With GFN1-xTB (tight binding), we obtain for In2Ga2AlN5 (C2221) a V/N of 14 Å3/atom.
Calculations on A15 Mo3Pt (Pm-3n) with PET-OMat-S (machine-learned potential) yield a V/N of 16 Å3/atom. Experimentally, it has a volume of 15.50 Å³/atom (diffraction).
With PET-MAD-S 1.6 (machine-learned potential), we obtain for Na6CS (Pmmm) (at 4.5 GPa) a V/N of 23 Å3/atom.
With GFN1-xTB (tight binding), we obtain for Ga4As3P (P-43m) a V/N of 24 Å3/atom.